Computed values

According to HISS, GeSi4C5 in R3m (lattice fixed to that of SnSi4C5) has a calculated band gap of 2.59 eV.
At the HSE06 level, AlN in P4_2/mnm (under an applied pressure of 6 GPa) shows a calculated band gap of 5.41 eV. In experiments on AlN (phase not stated) at ambient pressure, the band gap is 6.2 eV (298 K, second group's measurement, ±0.1 eV, optical absorption).
According to MN12-L, RbBeSb in P-6m2 has a calculated band gap of 0.44 eV.
At the r²SCAN level, W2MoSi in P4_2/mmc (lattice fixed to that of V2MoSi) shows a calculated band gap of 0.00 eV.
At the HISS level, ZrPt2S5Se in P3m1 shows a calculated band gap of 0.64 eV.
According to HSE06, BaAl2S4 in I422 has a calculated band gap of 4.93 eV. Experiment gives BaAl2S4 (cubic, Pa-3) a band gap of 4.1 eV.
At the MGGAC level, Rb2ZrCl6 in R-3 shows a calculated band gap of 4.38 eV.
At the r2SCAN+D4 level, Zn2CdTeO6 in R3 shows a calculated band gap of 1.75 eV.
At the PBEsol level, HgSb2Se2Cl2 in C2/m (+2.4% (001) biaxial strain, out-of-plane dimension fixed) shows a calculated band gap of 0.71 eV.
According to HSE06, MgScIrNi in F-43m has a calculated band gap of 0.00 eV.
According to OFR2, MgTiCuZn in F-43m ((110) biaxial strain, ε = +1%) has a calculated band gap of 0.00 eV.
At the HSE06 level, zinc-blende MgSe in F-43m (+1.6% biaxial strain in the (001) plane, other dimensions held) shows a calculated band gap of 3.47 eV. In experiments on unstrained MgSe (zincblende, F-43m), the band gap is 4.0 eV.
According to HSE06, RuNi2Ga3 in P4/mmm has a calculated band gap of 0.00 eV.
According to HSE06, La4O4TeS in Cmmm has a calculated band gap of 3.27 eV.
According to HSE03, YTiN2 in R-3m has a calculated band gap of 0.00 eV.
According to HSE06, LuAl2Si2 in P-3m1 (+1.6% biaxial strain in the (0001) plane) has a calculated band gap of 0.00 eV.
At the v2-sregTM level, Ga3Al2N4P in R3m ((10-10) biaxial strain, ε = +1%) shows a calculated band gap of 0.00 eV.
According to DD-RSH-CAM, Ca2AuO2Br in R-3m (-1.5% biaxial strain in the (0001) plane) has a calculated band gap of 4.96 eV.
According to LDA, SrO in P4_2/mnm (lattice fixed to that of BaO) has a calculated band gap of 1.91 eV. Measurements on unstrained SrO (Fm-3m) find a band gap of 5.8 eV.
At the PBEsol level, IrPtCu2Al4 in P3m1 shows a calculated band gap of 0.00 eV.
According to HSE06, Mg4SeTe3 in I-42m has a calculated band gap of 3.10 eV.
According to HSE06, BeZnTe2 in R3m (+4.5% (0001) biaxial strain, out-of-plane dimension fixed) has a calculated band gap of 2.51 eV.
At the optPBE-vdW level, Al4P3As in Amm2 (lattice fixed to that of Ga4P3As) shows a calculated band gap of 1.50 eV.
At the HSE06 level, In3GaAlSb5 in Cm (under an applied pressure of 4 GPa) shows a calculated band gap of 1.16 eV.
According to HSE06+D3(BJ), Ag2TeI6 in R-3 has a calculated band gap of 2.12 eV.
At the LDA level, In4Al3P4Bi3 in R3m (lattice fixed to that of In4Al3P4Sb3) shows a calculated band gap of 0.00 eV.
According to r2SCAN+D3(BJ), Pd4Se3S5 in P3m1 has a calculated band gap of 0.00 eV.
At the r²SCAN level, MoRuAu in I4mm shows a calculated band gap of 0.00 eV.
At the r²SCAN level, gamma-Sr2GeSe4 ((001) biaxial strain, ε = -0.75%) shows a calculated band gap of 2.14 eV. When unstrained Sr2GeSe4 (Ama2) is measured, the band gap is 2.0 eV (optical).
According to LDA, K3Ag3P2 in R-3m (lattice fixed to that of K3Ag3As2) has a calculated band gap of 1.02 eV.
At the AM05 level, Cu2CdTiS2Te2 in Fmm2 (under an applied pressure of 2 GPa) (remark: doubtful: the gap is so narrow that the bands may be crossed or inverted) shows a calculated band gap of 0.13 eV.
At the HSE06 level, YZn3Al4 in P4/mmm shows a calculated band gap of 0.00 eV.